Task: estimate the DD-r2SCANH result for the point defect Mo_Mg in MgC2 [#136] (1 in 16) (remark: doubtful).
Answer: calculated largest E_g near the Fermi energy 2.580 eV

Task: estimate the HSEsol result for Au substituting for Si in α-quartz SiO2 [P3221] (16.7% Au).
Answer: calculated largest E_g near the Fermi energy 2.574 eV, calculated occupied-unoccupied gap 1.259 eV, cell spin magnetic moment 1 μ_B and maximum atom-resolved spin moment 0.291 μ_B
Measurements on undoped SiO2 (quartz, P3121) find a band gap of 9.0 eV (approximate).

Q: What does HSE06 give for Ga2AlBP4 [#156]?
A: The calculated largest E_g near the Fermi energy is 1.505 eV and the calculated occupied-unoccupied gap is 1.505 eV.

Task: estimate the PBEsol+D3(BJ) result for CdZn7SeTe7 [#6].
Answer: calculated largest E_g near the Fermi energy 0.734 eV and calculated occupied-unoccupied gap 0.734 eV

Task: estimate the DD-r2SCANH result for SrBi2O4 [#12].
Answer: calculated largest E_g near the Fermi energy 4.539 eV and calculated occupied-unoccupied gap 4.539 eV

Task: estimate the r2SCAN result for the point defect N_O (site 4 of 4) in SrGa2B2O7 [#63] (3.57% N) (remark: doubtful).
Answer: calculated largest E_g near the Fermi energy 2.739 eV

Q: What does PBEsol give for double perovskite Cs2NaYCl6?
A: The calculated largest E_g near the Fermi energy is 5.034 eV and the calculated occupied-unoccupied gap is 5.034 eV.

Task: estimate the r2SCAN result for the point defect Zn_Al (next to 2 As and 2 P) in Al3PAs2 [#119] (1 in 15).
Answer: calculated largest E_g near the Fermi energy 1.728 eV and calculated occupied-unoccupied gap 0.000 eV

Task: estimate the r2SCAN result for a vanadium atom occupying a titanium lattice site in Sr2TiO3F2 [#129] (12.5% V) (remark: doubtful).
Answer: calculated largest E_g near the Fermi energy 1.314 eV
Experimentally, undoped Sr2TiO3F2 (P4/nmm) has a band gap of 3.36 eV (powder, 295 K, diffuse reflectance).

Task: estimate the r2SCANh result for the point defect Sn_Ti in TiS2 [#141] (1 in 8).
Answer: calculated largest E_g near the Fermi energy 0.477 eV and calculated occupied-unoccupied gap 0.477 eV
In the lab, undoped TiS2 (P-3m1) shows a band gap of 0.2 eV (approximate, degenerate semiconductor).

Q: What does PBEsol give for the point defect v_S^0 (site 2 of 6) in Cd5ZnS6 [#6] (24-atom cell)?
A: The calculated largest E_g near the Fermi energy is 1.542 eV and the calculated occupied-unoccupied gap is 1.542 eV.

Task: estimate the DSH result for the point defect Pd_Sc in thortveitite (Sc2Si2O7) [#12] (10% Pd).
Answer: calculated largest E_g near the Fermi energy 4.784 eV, calculated occupied-unoccupied gap 4.784 eV, cell spin magnetic moment 1 μ_B and maximum atom-resolved spin moment 0.732 μ_B

Task: estimate the r2SCAN+D3(BJ) result for Hg substituting for Zn (site 1 of 2) in Sr2Zn2As3 [C2/m] (1 in 12).
Answer: calculated largest E_g near the Fermi energy 0.356 eV and calculated occupied-unoccupied gap 0.356 eV

Q: What does r2SCAN+rVV10 give for InGa3Te2Se2 [#160]?
A: The calculated largest E_g near the Fermi energy is 0.545 eV and the calculated occupied-unoccupied gap is 0.545 eV.

Task: estimate the r2SCAN result for Mo substituting for Nb in Sr2AlNbO6 [Fm-3m] (1 in 4).
Answer: calculated largest E_g near the Fermi energy 2.356 eV and calculated occupied-unoccupied gap 0.000 eV

Task: estimate the HSE06 result for LiNbO3-type ZnGeO3 [R3c].
Answer: calculated largest E_g near the Fermi energy 3.682 eV and calculated occupied-unoccupied gap 3.682 eV

Q: What does r2SCAN0 give for a neutral Si vacancy (site 4 of 5) in Si5C7 [Pm] (24-atom cell)?
A: The calculated largest E_g near the Fermi energy is 2.580 eV and the calculated occupied-unoccupied gap is 2.580 eV.

Q: What does HSE06 give for the point defect Ga_Hg in MgHgZn2Se4 [#8] (1 in 4)?
A: The calculated largest E_g near the Fermi energy is 1.360 eV and the calculated occupied-unoccupied gap is 0.000 eV.

Task: estimate the r2SCAN+rVV10 result for Pb8Se3Te5 [#25].
Answer: calculated largest E_g near the Fermi energy 0.572 eV and calculated occupied-unoccupied gap 0.572 eV

Q: What does r2SCAN+D3(BJ) give for the point defect Ca_i^0 in portlandite (CaH2O2) (45-atom cell)?
A: The calculated largest E_g near the Fermi energy is 4.325 eV and the calculated occupied-unoccupied gap is 0.812 eV.

Task: estimate the HSE06 result for the point defect Cl_S (next to 1 Cu, 1 Hf and 2 Sc) in ScCuHfS4 [#74] (1 in 16).
Answer: calculated largest E_g near the Fermi energy 0.953 eV and calculated occupied-unoccupied gap 0.000 eV

Q: What does evGW@r2SCAN give for the point defect N_O in SrHOBr [#12] (1 in 8) (remark: doubtful)?
A: The calculated largest E_g near the Fermi energy is 4.956 eV.

Task: estimate the PBEsol result for GeSi2 [#53] (remark: doubtful).
Answer: calculated largest E_g near the Fermi energy 0.241 eV and calculated occupied-unoccupied gap 0.241 eV

Q: What does DD-r2SCANH give for CuBC4N4 [#215]?
A: The calculated largest E_g near the Fermi energy is 6.532 eV and the calculated occupied-unoccupied gap is 6.532 eV.

Task: estimate the LDA result for the point defect v_Ge^0 (site 1 of 4) in SnGe4S4Te [#8] (30-atom cell).
Answer: calculated largest E_g near the Fermi energy 0.210 eV and calculated occupied-unoccupied gap 0.000 eV

Q: What does r2SCAN give for the point defect Al_Zn (site 2 of 3) in MgZnO2 [#25] (1 in 8)?
A: The calculated largest E_g near the Fermi energy is 2.262 eV and the calculated occupied-unoccupied gap is 0.000 eV.
When Mg0.5Zn0.5O (alloy) is measured, the band gap is 4.5 eV (film, metastable solid solution).

Q: What does N12 give for a neutral F interstitial in RbCdIrCl6 [P312] (27-atom cell)?
A: The calculated largest E_g near the Fermi energy is 2.041 eV and the calculated occupied-unoccupied gap is 0.000 eV.

Task: estimate the r2SCAN result for the point defect O_i^0 in CdGa4O7 [#15] (24-atom cell).
Answer: calculated largest E_g near the Fermi energy 2.672 eV and calculated occupied-unoccupied gap 2.672 eV

Q: What does evGW@r2SCAN give for the point defect Al_In^0 (site 1 of 3) in In3Ga4AlAs8 [#38] (32-atom cell)?
A: The calculated largest E_g near the Fermi energy is 1.125 eV and the calculated occupied-unoccupied gap is 1.125 eV.

Q: What does HSE06 give for the point defect Te_As (next to 1 Al and 3 Ga) in Ga3Al2PAs4 [#8] (1 in 12)?
A: The calculated largest E_g near the Fermi energy is 1.884 eV and the calculated occupied-unoccupied gap is 0.000 eV.

Task: estimate the CAM-B3LYP result for the point defect v_Te^0 (site 3 of 4) in Cd3ZnTe4 [#6] (32-atom cell).
Answer: calculated largest E_g near the Fermi energy 4.426 eV and calculated occupied-unoccupied gap 4.426 eV

Q: What does HSE06 give for a neutral In vacancy (site 2 of 2) in In2GaAl3N6 [Pm] (24-atom cell) (remark: doubtful)?
A: The calculated largest E_g near the Fermi energy is 0.757 eV.